Calculated properties

crystal, space group, case, method, remark, result, observed
Cu2MgSiS4, "I-42m, tetragonal", "ε_biax = +2.25% in the (001) plane, all other strains zero", r2SCAN+D3(BJ), -, strain energy per atom 10.57 meV per atom; ⟨σ_∥⟩ (tension positive) 3.916 GPa, -
Hf2WGa3, R-3m, -, HSE06, -, enthalpy of formation -0.37 eV atom⁻¹, -
SnIn2AgAu2, "P-4m2, tetragonal", "biaxial ε_∥ = -2.25%, (001) plane", rMS-RPBEl, -, atomic volume 22.9 Å³ per atom, -
LaPt3P, P4mm, -, PET-MAD-S 1.6 (machine-learned potential), -, enthalpy of formation -1.17 eV atom⁻¹, -
Al2B6N5P3, "P3m1, trigonal", "biaxial ε_∥ = -3%, (0001) plane", r²SCAN, -, strain component in the direction normal to (0001) 0.679 %, -
NbLaO4, "P2/c, monoclinic", -, HSE06, -, theoretical minimum direct band gap 5.223 eV, "NbLaO4 (monoclinic fergusonite, C2/c): band gap = 4.35 eV (powder, UV-vis diffuse reflectance)"
V3Ti5, "P4/mmm, tetragonal", -, r²SCAN, doubtful, c-axis lattice parameter 12.66 angstrom, -
Ga3Cu2La, "P6/mmm, hexagonal", -, TM, -, enthalpy of formation -0.50 eV atom⁻¹, -